Calculated properties

We ran HSE06 on rhombohedral LuAlO3 (lutetium orthoaluminate) (R3c) and found that its calculated minimum vertical gap between the valence and conduction bands is 7.02 eV and its density is 8.27 g cm⁻³. When LuAlO3 (perovskite, Pnma) is measured, the density is 8.34 g/cm³ (single crystal).
We ran r2SCAN on orthorhombic NiRb2Br2Cl2 (Cmmm) and found that its atomic volume is 34.1 Å^3/atom.
We ran r2SCAN on monoclinic VNbCrO6 (Cm) and found that its heat of formation is -2.67 eV per atom.
When monoclinic CuLa2AgSe4 (P21) is calculated with HSE06, the calculated bandgap is 1.67 eV.
When hexagonal Zn3Na2CsAs3 (P63/mcm) is calculated with r2SCAN, the atomic volume is 25.9 Å^3/atom.
We ran HSEsol on AgGaSiS4 (I-4) and found that its magnetic moment is 0.00 μ_B/atom.
When GdSn3 (Pm-3m) is calculated with r2SCAN, the heat of formation is -0.42 eV per atom. When GdSn3 (Pm-3m) is measured, the formation enthalpy is -48.78 kcal/mol (AuCu3 type, 298 K, DTA).
When Ti3Co2PdSb3 (Imm2) is calculated with r2SCAN, the density is 7.63 g cm⁻³, the energy relative to competing phases is 48 meV atom⁻¹, the cohesive energy is 4.52 eV per atom and the total density of states (TDOS) at E_F is 0.66 per eV per atom.
We ran HSE06 on tetragonal CaBaN2H2 (I4/mcm) and found that its magnetic moment is 0.00 μ_B/atom.
We ran r2SCAN on monoclinic VScO3 (Cc) (remark: the magnetic order is undecided) and found that its largest atom-resolved magnetic moment is 1.46 μB, its spontaneous magnetization is 0.00 T and its lowest energy among non-FM spin configurations, referenced to FM is -0.5 meV per magnetic atom.
We ran r2SCAN+U on triclinic Ti2K2F9 (P1) and found that its atomic volume is 15.8 Å^3/atom.
We ran r2SCAN+rVV10 on orthorhombic Rb2P3 (Fmmm) and found that its atomic volume is 31.2 Å^3/atom. Experiment gives it a volume of 31.77 Å³/atom (diffraction).
We ran r2SCAN+rVV10 on monoclinic Li4KBr5 (Cc) and found that its calculated minimum vertical gap between the valence and conduction bands is 5.11 eV.
We ran r2SCAN+rVV10 on rhombohedral VMnO3 (R-3) and found that its heat of formation is -2.45 eV per atom.
We ran HSE06 on Sm4Ni3WO12 (P-1) (remark: 4f moments left out) and found that its largest atom-resolved magnetic moment is 1.69 μB, its spontaneous magnetization is 0.10 T and its lowest energy among non-FM spin configurations, referenced to FM is -46 meV per magnetic atom.
We ran r2SCAN on tetragonal NiCa2N2 (I4/mmm) and found that its compression modulus is 93 GPa.